Simulation summary

At the r2SCAN level, Cu3RuO5 (#129) shows a V/N of 11.3 A^3/atom.

At the r2SCAN+rVV10 level, Ag3SbO3 (#161) shows a V/N of 14.6 A^3/atom.

At the r2SCAN level, LaNiO2 (#123) shows a V/N of 13.1 A^3/atom.

According to r2SCAN+rVV10, BiMo2O7 (P21/m) has a V/N of 13.5 A^3/atom.

According to r2SCAN+U, nickel ferrite (NiFe2O4) (#24) has a V/N of 10.5 A^3/atom.

At the r2SCAN level, SrMo2O7 (#40) shows a V/N of 16.8 A^3/atom.

At the r2SCAN+U level, CaMn2F6 (#164) shows a V/N of 12.2 A^3/atom.

According to r2SCAN+rVV10, Mg3BiAs2P (#156) (nonmagnetic calculation) has a V/N of 22.1 A^3/atom.

At the r2SCAN level, Ba2Y2S5 (#12) shows a V/N of 28.0 A^3/atom.

According to r2SCAN, TaSi (#63) has a V/N of 16.1 A^3/atom.

At the r2SCAN level, chlorate of potash (KClO3) (#174) (nonmagnetic calculation) shows a V/N of 22.1 A^3/atom. Experimentally, KClO3 (P21/m) has a volume of 17.05 Å³/atom (diffraction).

According to r2SCAN+rVV10, CdFe2Te4 (#82) has a V/N of 30.9 A^3/atom.

According to r2SCAN, La2Ge2VN5 (Amm2) has a V/N of 15.2 A^3/atom.

At the r2SCAN+U level, Lu2CuMnO5 (#187) shows a V/N of 13.1 A^3/atom.

At the r2SCAN level, UNb3 (#10) shows a V/N of 18.6 A^3/atom.

According to r2SCAN, Ag3Sn6As (P21/m) (no spin) has a V/N of 28.4 A^3/atom.

At the r2SCAN level, BaCa2O3 (#164) shows a V/N of 16.1 A^3/atom.

According to r2SCAN+U, Tl2NiGeO5 (#1) has a V/N of 14.7 A^3/atom.

According to r2SCAN, MnFeGe2 (#8) has a V/N of 14.7 A^3/atom.

According to r2SCAN+rVV10, Si2CO2 (#4) has a V/N of 11.6 A^3/atom.

At the r2SCAN level, NaZnAs (#62) shows a V/N of 19.2 A^3/atom.

At the r2SCAN+U level, CuTiO2 (Imma) shows a V/N of 11.7 A^3/atom.

According to r2SCAN+U, La4Cu4O9 (Pmm2) has a V/N of 17.1 A^3/atom.

At the r2SCAN level, Ba3NF3 (#11) shows a V/N of 22.8 A^3/atom.

At the r2SCAN level, CaLa2Te4 (I-42d) shows a V/N of 32.6 A^3/atom.

According to r2SCAN, Y5N4 (#4) has a V/N of 16.6 A^3/atom.

According to rev-vdW-DF2, SbTeCl (#216) has a V/N of 32.8 A^3/atom.

At the r2SCAN level, Ag2GaO(BO3) (P-3) shows a V/N of 11.8 A^3/atom.

At the r2SCAN level, Hf4Ta5W10 (#160) shows a V/N of 18.1 A^3/atom.

According to r2SCAN, SmFe10Si2 (Immm) has a V/N of 13.1 A^3/atom.

At the r2SCAN level, Cu2AgIn3 (Cmmm) shows a V/N of 19.8 A^3/atom.

At the r2SCAN level, TiCoPd2 (#123) shows a V/N of 13.8 A^3/atom.